Q: What does DFT-HSE06 give for PuTeBr in No. 63?
A: The computed energy band gap is 1.96 eV.

Task: estimate the DFT-r2SCAN result for Sc4GaSbO in No. 63.
Answer: computed energy band gap 0.00 eV

Task: estimate the DFT-HSE06 result for C4H8N2O2S in No. 2.
Answer: computed energy band gap 3.46 eV

Q: What does DFT-r2SCAN give for Y2PdZn in No. 123?
A: The computed energy band gap is 0.00 eV.

Task: estimate the DFT-HSE06 result for TlBa2LaO5 in Cmc21.
Answer: computed energy band gap 2.28 eV

Task: estimate the DFT-HSE06 result for TlZnBe3F9 in P-6c2.
Answer: computed energy band gap 6.46 eV

Task: estimate the r2SCAN+rVV10 result for C26H30Cl2F2N4O2Pd in No. 2.
Answer: computed energy band gap 2.73 eV

Task: estimate the DFT-HSE06 result for Li2AuNpO6 in No. 12.
Answer: computed energy band gap 2.04 eV

Q: What does DFT-HSE06 give for Ba4Ir2O9 in P-3m1?
A: The computed energy band gap is 0.00 eV.

Q: What does DFT-HSE06 give for YBi2RuO8 in No. 65?
A: The computed energy band gap is 0.00 eV.

Q: What does r2SCAN+rVV10 give for CdGe5Br12 in C2/m?
A: The computed energy band gap is 2.53 eV.

Task: estimate the DFT-HSE06 result for Tl2GaF5 in No. 63.
Answer: computed energy band gap 5.19 eV

Task: estimate the r2SCAN+rVV10 result for CuTe2 in No. 164.
Answer: computed energy band gap 0.00 eV
In experiments on CuTe2 (Pa-3), the band gap is 0 eV (a metal, no gap).

Q: What does DFT-HSE06 give for BaV2O6 in No. 12?
A: The computed energy band gap is 3.92 eV.

Task: estimate the r2SCAN+rVV10 result for ZrSbS4 in No. 12.
Answer: computed energy band gap 0.00 eV

Q: What does DFT-HSE06 give for Fe2NiInN in No. 123?
A: The computed energy band gap is 0.00 eV.